First-principles data

We ran LDA on cubic diamond (C) (-1.5% strain applied along the [110] axis) and found that its strain energy is 4.785 meV atom⁻¹ and its longitudinal stress in uniaxial tension (+) or compression (−) is -18.82 GPa.

When a nanosheet of SbVTe4 is calculated with PBE, the near-Fermi-level density of states (DOS, window half-width ≈ 0.2 eV) is 0.504 states/eV per atom, the spin polarisation near the Fermi level is 30.45 % and the largest on-site spin moment is 1.325 μ_B.

We ran PBE on Cu2Co3Ni3 in R-3m and found that its near-Fermi-level density of states (DOS, window half-width ≈ 0.2 eV) is 1.330 states/eV per atom, its spin polarisation near the Fermi level is -76.03 % and its largest on-site spin moment is 1.850 μ_B.

We ran LDA on Li2NbOsS6 in R-3 (at 8 GPa) and found that its near-Fermi-level density of states (DOS, window half-width ≈ 0.2 eV) is 0.652 states/eV per atom.

We ran PET-MAD-S 1.6 (machine-learned potential) on HfZrNbN3 in I4mm ((001)-plane biaxial strain: -0.8%) and found that its volume per atom is 11.4 Å3/atom.

We ran PBEsol on PtPd in R-3m (on the lattice of FePd) and found that its near-Fermi-level density of states (DOS, window half-width ≈ 0.2 eV) is 1.638 states/eV per atom and its average vF is 3.865 10⁵ m/s.

We ran PET-OMat-S (machine-learned potential) on Nb3AsP2 in Imm2 (+2% strain applied along the [100] axis) and found that its strain energy is 3.888 meV atom⁻¹ and its longitudinal stress in uniaxial tension (+) or compression (−) is 3.761 GPa.

We ran PET-OMAD-S (machine-learned potential) on tetragonal Sr2MgWO6 ((001)-plane biaxial strain: -1%) and found that its strain energy is 1.892 meV atom⁻¹ and its average in-plane stress (tensile positive) is -2.499 GPa.

When K2NaCl3 in I4/mmm ((001)-plane biaxial strain: -2%) is calculated with PBE, the volume per atom is 28.4 Å3/atom.

When CsBiZr2O6 in P4/mmm is calculated with PBE (remark: doubtful: it includes the strain energy of another functional's geometry), the formation enthalpy is -2.45 eV atom⁻¹.

When RuWCrN3 in P3m1 is calculated with WC, the theoretical band gap is 0.00 eV.

When BaFe2ZrO6 in P4/mmm is calculated with PBEsol, the formation enthalpy is -2.05 eV atom⁻¹.

When CdCl2 in R-3m ((0001)-plane biaxial strain: +2%) is calculated with GW (G0W0 from PBE), the theoretical direct band gap is 5.327 eV. Experiment gives unstrained CdCl2 (R-3m) a band gap of 6.4 eV (single crystal, near-normal-incidence reflectance).

When LaNi2Ge2 in I4/mmm (-1% strain applied along the [001] axis) is calculated with LDA, the near-Fermi-level density of states (DOS, window half-width ≈ 0.2 eV) is 0.754 states/eV per atom.

When Al4P3As in I-42m is calculated with LDA (remark: without LO-TO splitting), the highest-frequency Γ mode without LO–TO splitting is 438 cm^-1.

We ran AM05 on Ru4GeSi in P-6m2 and found that its net spin moment is 0.22 μ_B/atom.

We ran SevenNet-0 (machine-learned potential) on HfTa2Nb2N5 in I4mm ((001)-plane biaxial strain: -0.75%) and found that its strain energy is 2.122 meV atom⁻¹ and its average in-plane stress (tensile positive) is -4.148 GPa.

We ran PBE on Pb2ZrTiO6 in Pmm2 (applied [001]–[100] shear of +3%) and found that its mean nearest-neighbour distance is 2.026 Å, its shortest Zr–neighbor distance in the first coordination shell is 1.962 Å and its distance from Zr to its farthest first-shell neighbor is 2.126 Å.

When W2MoN3 in P-6m2 ((0001)-plane biaxial strain: +2%) is calculated with AM05, the near-Fermi-level density of states (DOS, window half-width ≈ 0.2 eV) is 0.532 states/eV per atom, the strain energy is 16.35 meV atom⁻¹ and the average in-plane stress (tensile positive) is 13.16 GPa.

When NaBi3 in Pm-3m is calculated with PBE, the volume per atom is 30.6 Å3/atom.

We ran LDA on YAl3N4 in Pm-3m and found that its volume per atom is 10.1 Å3/atom.

When Pb2SnSe2Te in I4mm (-2.25% strain applied along the [100] axis) is calculated with PET-MAD-S 1.6 (machine-learned potential), the volume per atom is 31.2 Å3/atom.

We ran r²SCAN on GeSi3C3Sn in Cm ((001)-plane biaxial strain: +1.5%) and found that its volume per atom is 14.4 Å3/atom.

We ran r²SCAN on L12 Fe3Ge (remark: doubtful; without LO-TO splitting) and found that its highest-frequency Γ mode without LO–TO splitting is 297 cm^-1.

When NbWS2Te2 in P3m1 (-1.5% uniaxial strain along [11-20]) is calculated with PBE+D3(BJ), the near-Fermi-level density of states (DOS, window half-width ≈ 0.2 eV) is 0.664 states/eV per atom, the strain energy is 2.463 meV atom⁻¹ and the longitudinal stress in uniaxial tension (+) or compression (−) is -2.289 GPa.

When YGaN2 in R-3m is calculated with HSE06, the theoretical band gap is 2.63 eV.

We ran r²SCAN on Cr2SeTe in P4mm (lattice parameters set to Mn2SeTe values) and found that its theoretical band gap is 0.00 eV.

We ran MACE-MPA-0 (machine-learned potential) on InGa3AlNAs4 in Cm and found that its minimum optical phonon frequency ω_min at the Γ point (imaginary modes negative) is 52.12 cm^-1.

When YSc6InN8 in C2/m is calculated with LDA, the volume per atom is 11.5 Å3/atom.

When Zr2GaBiTe2 in P-4m2 is calculated with LDA (remark: doubtful), the near-Fermi-level density of states (DOS, window half-width ≈ 0.2 eV) is 0.216 states/eV per atom.

When LiBiPb2O6 in R3 ((0001)-plane biaxial strain: -1.5%) is calculated with PET-MAD-S 1.6 (machine-learned potential), the volume per atom is 13.7 Å3/atom.

We ran PBEsol on In2Si2O7 in C2/m (+2% biaxial strain in the (001) plane) (remark: doubtful) and found that its harmonic mean of the directional hole effective masses is 4.591 m0.